DFT results

Compound & Space group & Case & experiment & Functional & Cell volume per atom [Å^3/atom] \\
\hline
In$_3$P$_2$Sb & I$\bar{4}$m2, No. 119 & at 3 GPa & - & DFT-PBEsol & 27 \\
C$_4$MoSi$_2$W & P3m1, No. 156 & - & - & DFT-PBEsol & 11 \\
TiPtSi & Pnma & - & - & PET-OMAD-S (machine-learned potential) & 15 \\
AgNCO & P21/m & -1.5% uniaxial strain along [100] & unstrained AgNCO (P21/m): volume = 14.89 Å³/atom (diffraction) & r2SCAN+D3(BJ)-ATM & 14 \\
Ba$_2$GaHg$_3$ & Pmm2, No. 25 & - & - & DFT-r2SCAN & 31 \\
CdMgSe$_4$Zn$_2$ & I$\bar{4}$2m, No. 121 & - & - & PET-OMAD-S (machine-learned potential) & 25 \\
In4AlP3Sb2 & Imm2 & at 2 GPa & - & DFT-HSE06 & 27 \\
Br$_2$ISc & Cmcm, No. 63 & - & - & DFT-PBEsol & 32 \\
Sc2NiAl8 & P4/mmm & - & - & DFT (LDA) & 16 \\
W3MoN4 & P-6m2 & - & - & AM05 & 10 \\
Hf$_2$MoPt & Fm$\bar{3}$m, No. 225 & - & - & rMS-RPBEl & 18 \\
BaAs2P & C2/m & - & - & DFT (LDA) & 25 \\
Ga$_2$MgS$_3$Se & P1, No. 1 & - & - & DFT-r2SCAN & 23 \\
BaSrTe2 & R-3m & +1.5% uniaxial strain along [11-20] & - & DFT-r2SCAN & 41 \\
CaGeK$_2$O$_4$ & I$\bar{4}$, No. 82 & - & - & DFT-PBEsol & 17 \\
TaAl3 & Pm-3m & - & TaAl3 (I4/mmm): volume = 15.75 Å³/atom (293 K, diffraction) & SCAN & 16 \\
STe$_3$Zn$_4$ & Amm2, No. 38 & - & - & DFT-PBEsol & 26 \\
SnSi11 & Pmm2 & - & - & DFT-r2SCAN & 21 \\
In$_2$NV$_6$ & Fm$\bar{3}$m, No. 225 & - & - & DFT-HSE06 & 14 \\
Ca$_5$Mg & P$\bar{6}$m2, No. 187 & - & - & DFT-HSE06 & 41 \\
Ag$_2$AlY$_3$ & P4/mmm, No. 123 & - & - & SCAN+rVV10 & 23 \\
orthorhombic KNbO$_3$ & - & +1.6% biaxial strain in the (010) plane & unstrained KNbO3 (Amm2): volume = 12.94 Å³/atom (diffraction) & DFT-r2SCAN & 13 \\
ε-Ag$_3$Sn & Pmmn, No. 59 & -0.75% uniaxial strain along [010] & unstrained Ag3Sn (Pmmn): volume = 18.49 Å³/atom (diffraction) & TM & 18 \\
ZrTa2Ru & P4mm & - & - & optPBE-vdW & 18 \\
Sr3GeO5 & P-43m & at 15 GPa & - & DFT (LDA) & 14 \\
AlAsIn$_2$N$_2$ & P3m1, No. 156 & - & - & PET-OMat-S (machine-learned potential) & 18 \\
GeZn$_2$Zr & P4/mmm, No. 123 & - & - & SCAN+rVV10 & 16 \\
Ir$_4$P$_4$S$_3$Te & R3, No. 146 & - & - & PET-OMat-S (machine-learned potential) & 16 \\
Mg2GeSiAs4 & I-4 & - & - & CAM-B3LYP & 24 \\
Co$_2$SnZn & Fm$\bar{3}$m, No. 225 & +2.4% biaxial strain in the (110) plane & - & PET-OMat-S (machine-learned potential) & 14 \\
Bi$_2$Na$_2$O$_2$SSe & P4mm, No. 99 & +0.75% uniaxial strain along [001] & - & DFT-r2SCAN & 19 \\
B$_3$GaInN$_5$ & Cm, No. 8 & - & - & MACE-MPA-0 (machine-learned potential) & 8 \\